{"compound": "tetragonal W4Ti3B8", "space_group": "P4_2mc, #105", "method": "r2SCAN meta-GGA", "average volume per atom [Å³ per atom]": 10}
{"compound": "Gd3Ga5O12 garnet", "method": "r2SCAN meta-GGA", "average volume per atom [Å³ per atom]": 12, "experimental value": "volume 11.87 Å³/atom (diffraction)"}
{"compound": "triclinic Mo2HfO5", "space_group": "P-1, #2", "method": "r2SCAN meta-GGA", "formation energy per atom [eV per atom]": -2.5}
{"compound": "monoclinic InSc3Se4", "space_group": "Pm, #6", "method": "r2SCAN+rVV10", "density [g cm⁻³]": 5.07, "energy above the lowest-energy combination of other phases [meV/atom]": 25, "energy of cohesion [eV per atom]": 4.97, "DOS(EF) [per eV per atom]": 0.29}
{"compound": "W3SiN6", "space_group": "P3", "method": "r2SCAN meta-GGA", "magnetization M [μB per atom]": 0.0}
{"compound": "triclinic Au2Bi2YEuCeCaO12 (110)", "space_group": "P1, #1", "method": "GGA-PBEsol", "surface energy σ [J m-2]": 0.6}
{"compound": "VRhGe", "space_group": "Pnma", "method": "r2SCAN meta-GGA", "theoretical band gap [eV]": 0.0}
{"compound": "RuErSr2O6 double perovskite", "method": "r2SCAN meta-GGA", "density [g cm⁻³]": 6.64, "energy above the lowest-energy combination of other phases [meV/atom]": -35}